- MoGaAs (P4/nmm), on the lattice of TaGaAs: HSE12s calculated band-gap energy 0.0 eV
- ordered Cd0.25Zn0.75Se0.5Te0.5 (Cm, monoclinic): DD-r2SCANH calculated band-gap energy 1.8 eV
- ordered Zr0.5Ti0.5 (P-3m1, trigonal), 4 + 4 superlattice: WC calculated band-gap energy 0.0 eV
- ordered CdSe0.8Te0.2 (R3m, rhombohedral): HSE calculated band-gap energy 0.9 eV [experiment: CdSe0.8Te0.2 (alloy, P63mc): band gap 1.56 eV (film, optical absorption)]
- MgZnTe2 (Pmc21), +2.4% biaxial strain in the (100) plane, other dimensions held: HSE calculated band-gap energy 2.3 eV
- ordered RbNa0.5Li0.5Se (P-4m2, tetragonal): GW (G0W0 from r2SCAN) calculated band-gap energy 4.1 eV
- B4AlSb3As2 (Imm2), +1.5% uniaxial strain along [001]: r2SCAN+rVV10 calculated band-gap energy 0.0 eV
- ordered In0.8Ga0.2P0.2As0.8 (Imm2, orthorhombic): r²SCAN calculated band-gap energy 0.3 eV
- MgZn5S2Se2Te2 (C2, monoclinic): HSE calculated band-gap energy 2.1 eV
- Ga6N2P3As (P3m1, trigonal): GGA-PBEsol calculated band-gap energy 0.0 eV
- TiRuRhGe (F-43m, cubic), on the lattice of MnRuRhGe: r²SCAN calculated band-gap energy 0.0 eV
- ordered Sr2MgSb0.5As1.5 (Cm, monoclinic): GGA-PBEsol calculated band-gap energy 0.9 eV
- 1T-HfS2 (P-3m1): QSGW calculated band-gap energy 2.3 eV [experiment: band gap 1.96 eV (1T octahedral layered)]
- MgY2Ag (P4mm): r²SCAN calculated band-gap energy 0.0 eV
- CaNi2Al (R-3m, rhombohedral): rSCAN calculated band-gap energy 0.0 eV
- CaMgVI6 (P312, trigonal): PBEsol+DMFT calculated band-gap energy 2.8 eV